| crystal | space group | case | expt. | functional | remark | result |
|---|---|---|---|---|---|---|
| ZnCdMgO3 | P3m1 | uniaxial strain ε = +1.5% along [0001] | - | DFT (PBE) | - | lattice parameter a 3.348 Å; unit-cell edge length c 8.545 Å; crystallographic density D_x 5.006 g/cm³; mean NN distance 2.028 Å; shortest bond length from Cd to its first coordination sphere 2.189 Å; maximum first-shell bond length around cadmium 2.245 Å |
| Pb2TaScGe2 | C2 | - | - | DFT (PBE) | - | lattice parameter a 5.640 Å; unit cell dimension b 9.390 Å; unit-cell edge length c 5.500 Å; crystallographic density D_x 10.34 g/cm³; mean NN distance 2.853 Å; conventional-cell β 119.9 deg |
| argutite (germanium dioxide) | - | at 4.5 GPa | GeO2 (P42/mnm) at ambient pressure: a = 4.407, c = 2.862 Å (diffraction); GeO2 (α, tetragonal, P42/mnm) at ambient pressure: density = 6.239 g/cm³ (293 K) | DFT (PBE) | - | lattice parameter a 4.449 Å; unit-cell edge length c 2.902 Å; crystallographic density D_x 6.051 g/cm³; mean NN distance 1.896 Å; mean bond length between the Ge site and its 6 nearest neighbours 1.906 Å |
| NbTa3C4 | R-3m | - | - | DFT (LDA) | - | lattice parameter a 3.129 Å; unit-cell edge length c 30.68 Å; crystallographic density D_x 13.10 g/cm³; mean NN distance 2.209 Å; shortest bond length from Ta to its first coordination sphere 2.203 Å; maximum first-shell bond length around tantalum 2.215 Å |
| Ti4Fe2O | C2/m | +0.5% biaxial strain in the (001) plane | - | DFT (PBE) | doubtful | lattice parameter a 4.474 Å; unit cell dimension b 9.442 Å; unit-cell edge length c 4.433 Å; crystallographic density D_x 5.670 g/cm³; mean NN distance 2.011 Å; shortest bond length from Fe to its first coordination sphere 1.926 Å |
| Y2La4O9 | C2/m | under biaxial strain of +0.8% in the (001) plane | - | DFT (PBE) | - | lattice parameter a 14.01 Å; unit cell dimension b 3.896 Å; unit-cell edge length c 8.952 Å; crystallographic density D_x 6.138 g/cm³; mean NN distance 2.322 Å; shortest bond length from La to its first coordination sphere 2.356 Å |
| Ba2RhVO6 | Fm-3m | - | - | PBE+U | - | lattice parameter a 7.996 Å |
| hexagonal rhenium diboride | P63/mmc | at 1.5 GPa | ReB2 (P63/mmc) at ambient pressure: density = 12.669 g/cm³ (X-ray); ReB2 (hexagonal, P63/mmc) at ambient pressure: a = 2.9, c = 7.478 Å (powder) | DFT (r2SCAN) | - | lattice parameter a 2.902 Å; unit-cell edge length c 7.464 Å; crystallographic density D_x 12.68 g/cm³; mean NN distance 1.956 Å; shortest bond length from B to its first coordination sphere 1.822 Å; maximum first-shell bond length around boron 1.822 Å |
| Hf3TiAlSi3 | Pm | - | - | DFT (PBEsol) | - | lattice parameter a 5.240 Å; unit cell dimension b 3.719 Å; unit-cell edge length c 6.852 Å; crystallographic density D_x 8.639 g/cm³; mean NN distance 2.549 Å; conventional-cell β 90.81 deg |
| In4PAs3 | Cmm2 | under biaxial strain of +2.4% in the (100) plane | - | DFT (PBE) | - | lattice parameter a 8.547 Å; unit cell dimension b 17.75 Å; unit-cell edge length c 6.273 Å; crystallographic density D_x 4.991 g/cm³; mean NN distance 2.653 Å; shortest bond length from As to its first coordination sphere 2.681 Å |
| Cu2Bi | P63/mmc | at 6 GPa | - | DFT (PBE) | - | lattice parameter a 4.681 Å; unit-cell edge length c 5.442 Å; crystallographic density D_x 10.81 g/cm³; mean NN distance 2.709 Å; mean bond length between the Bi site and its 11 nearest neighbours 2.882 Å |
| La2Sr3K2O7 | Immm | uniaxial strain ε = +2.4% along [100] | - | DFT (PBEsol) | - | lattice parameter a 3.849 Å; unit cell dimension b 4.936 Å; unit-cell edge length c 26.98 Å; crystallographic density D_x 4.736 g/cm³; mean NN distance 2.408 Å; shortest bond length from O to its first coordination sphere 2.305 Å |
| CuIn2 | Cmmm | - | - | DFT (PBEsol) | - | lattice parameter a 4.282 Å; unit cell dimension b 13.13 Å; unit-cell edge length c 4.198 Å; crystallographic density D_x 8.249 g/cm³; mean NN distance 2.789 Å |
| 2H delafossite CuAlO2 | - | at 3 GPa | CuAlO2 (delafossite, 2H, P63/mmc) at ambient pressure: a = 2.863, c = 11.314 Å; CuAlO2 (delafossite, R-3m) at ambient pressure: density = 5.06 g/cm³ | DFT (PBE) | - | lattice parameter a 2.866 Å; unit-cell edge length c 11.43 Å; crystallographic density D_x 5.005 g/cm³; mean NN distance 1.893 Å |
| Sr2HfPbO6 | P4/mmm | at 6 GPa | - | DFT (PBEsol) | - | lattice parameter a 5.802 Å; unit-cell edge length c 4.118 Å; crystallographic density D_x 7.869 g/cm³; mean NN distance 2.205 Å; mean bond length between the Pb site and its 6 nearest neighbours 2.078 Å |
| Hg2SSe | P3m1 | - | - | DFT (PBE) | - | lattice parameter a 4.334 Å; unit-cell edge length c 7.098 Å; crystallographic density D_x 7.368 g/cm³; mean NN distance 2.629 Å; shortest bond length from Hg to its first coordination sphere 2.601 Å; maximum first-shell bond length around mercury 2.720 Å |
| RuFeKF6 | Imma | - | - | PBE+U | - | lattice parameter a 7.311 Å; unit cell dimension b 7.505 Å; unit-cell edge length c 10.70 Å |
| 3C-silver | - | at 3 GPa | Ag (Fm-3m) at ambient pressure: density = 10.5 g/cm³ (pure); Ag (fcc, Fm-3m) at ambient pressure: a = 4.09 Å | DFT (PBEsol) | - | lattice parameter a 4.019 Å; crystallographic density D_x 11.03 g/cm³; mean NN distance 2.842 Å; shortest bond length from Ag to its first coordination sphere 2.842 Å; maximum first-shell bond length around silver 2.842 Å; relative volume change -2.336 % |
| Gd3Nd2Sb3 | P63/mcm | - | - | PBE+U | - | lattice parameter a 9.191 Å; unit-cell edge length c 6.490 Å |
| Ge2Ga2Te5 | P-3m1 | - | - | rev-vdW-DF2 | - | lattice parameter a 4.123 Å; unit-cell edge length c 16.68 Å; crystallographic density D_x 6.237 g/cm³; mean NN distance 2.839 Å |
| scheelite-type hafnium germanate | - | under biaxial strain of -3% in the (001) plane | unstrained HfGeO4 (scheelite, I41/a): a = 4.849 Å (X-ray diffraction) | DFT (PBEsol) | - | lattice parameter a 4.697 Å; unit-cell edge length c 10.72 Å; crystallographic density D_x 8.850 g/cm³; mean NN distance 1.809 Å; shortest bond length from Ge to its first coordination sphere 1.757 Å; maximum first-shell bond length around germanium 1.757 Å |
| CoZnTe2 | P3m1 | -1.5% biaxial strain in the (11-20) plane | - | DFT (PBE) | - | lattice parameter a 4.189 Å; unit-cell edge length c 6.902 Å; crystallographic density D_x 5.926 g/cm³; mean NN distance 2.557 Å; shortest bond length from Zn to its first coordination sphere 2.627 Å; maximum first-shell bond length around zinc 2.653 Å |
| scandium oxide | R-3c | at 10 GPa | Sc2O3 (Ia-3) at ambient pressure: density = 3.864 g/cm³ (powder, given as specific gravity) | DFT (PBE) | - | lattice parameter a 5.300 Å; unit-cell edge length c 13.99 Å; crystallographic density D_x 4.037 g/cm³; mean NN distance 2.044 Å; mean bond length between the Sc site and its 6 nearest neighbours 2.111 Å |
| Nb2SeTe3 | - | free-standing 2D crystal, +0.8% uniaxial strain along the shortest lattice vector | - | DFT (PBEsol) | - | lattice parameter a 3.569 Å; unit cell dimension b 6.198 Å; mean NN distance 2.668 Å; distance between the outermost atomic planes 3.750 Å; shortest bond length from Se to its first coordination sphere 2.557 Å; maximum first-shell bond length around selenium 2.563 Å |